Simulation summary

Y6C3Se2S (space group C2/m); r²SCAN; lattice constant a: 6.504 Å; lattice constant b: 11.26 Å; lattice constant c: 6.847 Å; density: 5.301 g/cm³; mean distance to the nearest neighbour: 2.620 Å; β of the conventional cell: 108.4 °
rhombohedral ScRhZn<sub>3</sub>Cd (space group R3m); PET-OMAD-S (machine-learned potential); shear modulus (Hill average): 64.78 GPa; Young's modulus (Hill average): 165.6 GPa; highest zone-centre vibration of the computed cell: 331.6 cm⁻¹; Poisson's ratio (Hill average): 0.279; longitudinal speed of sound in a polycrystal: 5.052 km/s; transverse speed of sound in a polycrystal: 2.799 km/s
KYIn2I5Cl (space group P1); PET-MAD-S 1.6 (machine-learned potential); volume: 44.4 Å³ per atom
ScNbO4 (space group F-43m); SevenNet-0+D3(BJ) (machine-learned potential); lowest optical phonon at the zone centre (negative if imaginary): -67.71 cm⁻¹
monoclinic Au<sub>3</sub>Cu<sub>2</sub> (space group C2/m); r2SCAN+SOC; volume: 15.1 Å³ per atom
tetragonal ordered CdS<sub>0.2</sub>Se<sub>0.8</sub> (space group I-4m2); GGA-PBEsol; bulk modulus: 54 GPa
tetragonal HfRhPtGa (space group I-4m2); r²SCAN (remark: doubtful); Drude plasma energy (in the basal plane): 1.932 eV; resistivity times mean free path, ρλ (in the basal plane): 70.59 10⁻¹⁶ Ω m²
TeSeO6 (space group R-3); evGW0@r2SCAN; calculated smallest direct gap: 3.057 eV
monoclinic CsHF (space group C2/m); GGA-PBEsol (remark: doubtful); lattice constant c: 8.511 Å; mean distance to the nearest neighbour: 1.986 Å
monoclinic ordered Mg<sub>0.5</sub>Hg<sub>0.5</sub>S (space group Cm); PBEsol+D3(BJ); hole mass (harmonic mean over directions): 0.392 m_e
rhombohedral Ti<sub>2</sub>W<sub>5</sub> (space group R-3m); EAM (force field); elastic constant C44: 101.3 GPa; Poisson's ratio (Hill average): 0.281; longitudinal speed of sound in a polycrystal: 5.031 km/s; transverse speed of sound in a polycrystal: 2.778 km/s; elastic Debye temperature: 362.4 K
LiNbO3-type lithium metatantalate, +4.5% biaxial strain parallel to (0001); HSE; calculated band gap: 5.12 eV; vs experimental value: unstrained LiTaO3 (R3c): band gap = 4.5 eV (UV absorption edge)
orthorhombic TiCrSn<sub>2</sub>O<sub>8</sub> (space group Immm); GGA-PBEsol; volume: 11.0 Å³ per atom
2H-germanium, +2.4% biaxial strain parallel to (11-20); AM05; energy relative to the unstrained cell: 12.43 meV/atom; mean in-plane stress, positive in tension: 3.417 GPa
tetragonal Zr<sub>2</sub>TiNi (space group P4/mmm); DFT-LDA; elastic Debye temperature: 323.8 K
zinc-blende BP (space group F-43m), +1.5% shear strain between [001] and [110]; PET-OMat-S (machine-learned potential); energy relative to the unstrained cell: 1.471 meV/atom; shear stress: 2.600 GPa